First-principles data

- Ag5Se2Cl (C2/m): PET-OMat-S (machine-learned potential) (remark: without LO-TO splitting) highest zone-center phonon 202 cm-1
- zinc-blende SiSn, (111)-plane biaxial strain: +1.5%: PET-OMat-S (machine-learned potential) (remark: without LO-TO splitting) highest zone-center phonon 331 cm-1
- Cd3Hg3SSe5 (P3m1): DFT-PBEsol (remark: without LO-TO splitting) highest zone-center phonon 261 cm-1
- CS2 (carbon disulfide) (P42/mnm): HSE06+D3 (remark: without LO-TO splitting) highest zone-center phonon 1552 cm-1 [measured: CS2 (Cmce): highest zone-centre phonon = 1530 cm⁻¹ (ATR infrared)]
- Hf8Ru3Pd (P4/mmm): DFT-PBEsol (remark: without LO-TO splitting) highest zone-center phonon 180 cm-1
- GaAl4N2P3 (R3m): PET-OMat-S (machine-learned potential) (remark: without LO-TO splitting) highest zone-center phonon 699 cm-1
- CoCu6 (C2/m): MACE-MPA-0 (machine-learned potential) (remark: without LO-TO splitting) highest zone-center phonon 231 cm-1
- Mg2Pt2ZnIn (P-4m2): MACE-MPA-0 (machine-learned potential) (remark: without LO-TO splitting) highest zone-center phonon 249 cm-1
- Mo2Ru3 (I4/mmm): MACE-MPA-0 (machine-learned potential) (remark: without LO-TO splitting) highest zone-center phonon 205 cm-1
- Mo4Co3Ir (Pmm2): PET-OMat-S (machine-learned potential) (remark: without LO-TO splitting) highest zone-center phonon 248 cm-1
- PdPtMnTe6 (P312): MACE-MPA-0 (machine-learned potential) (remark: without LO-TO splitting) highest zone-center phonon 192 cm-1
- Cd4Mg2SeTe5 (Cm): PET-OMAD-S (machine-learned potential) (remark: without LO-TO splitting) highest zone-center phonon 257 cm-1
- Rb3Cs3Cd6AsP5 (P31m): PET-OMat-S (machine-learned potential) (remark: without LO-TO splitting) highest zone-center phonon 294 cm-1
- V2PdHgS4 (P312): PET-MAD-S 1.6 (machine-learned potential) (remark: without LO-TO splitting) highest zone-center phonon 486 cm-1
- AuRhGeS4 (Imma): MACE-MPA-0 (machine-learned potential) (remark: without LO-TO splitting) highest zone-center phonon 366 cm-1
- C28H12F4N4O2S2 (P-1), 2 GPa: PET-MAD-S 1.6+D3(BJ) (machine-learned potential) (remark: without LO-TO splitting) highest zone-center phonon 3218 cm-1